With revTPSS, we obtain for Rh₂Cu₃Al₃ (P6̄m2) a calculated band gap of 0.00 eV.

With GFN1-xTB (tight binding), we obtain for WMoS2Se2 (P-3m1) (-0.5% uniaxial strain along [1-100]) (remark: doubtful: it relaxed to a cell whose proportions differ from the given one's by over 8%) a calculated band gap of 0.94 eV. When WMoS2Se2 (alloy, P63/mmc) is measured, the optical gap is 1.74 eV (nanostructure, UV-Vis absorbance).